Benchmark for CsCuNpS3 (Cmcm)

Volume. Calculations give 23.86 Å³/atom with LDA, 24.88 Å³/atom with GGA-PBEsol, 25.86 Å³/atom with r2SCAN+rVV10, 26.96 Å³/atom with MACE-MPA-0 (machine-learned potential), 26.17 Å³/atom with CHGNet 0.3.0 (machine-learned potential) and 26.57 Å³/atom with r²SCAN. In the lab it is 25.55 Å³/atom (100 K, diffraction).